DFT results

PBEsol gives PdIn [No. 187] a volume of 17.9 Å³/atom.

PBE predicts that B2NAs [P-4m2] (+1% biaxial strain in the (100) plane) has a volume of 9.8 Å³/atom.

PBEsol predicts that delafossite silver indium oxide [No. 166] has a volume of 14.6 Å³/atom. Experiment gives AgInO2 (R-3m) a volume of 14.63 Å³/atom (diffraction).

MACE-MPA-0 (machine-learned potential) gives GePdSi [P4/nmm] a ΔH_f of 0.01 eV per atom.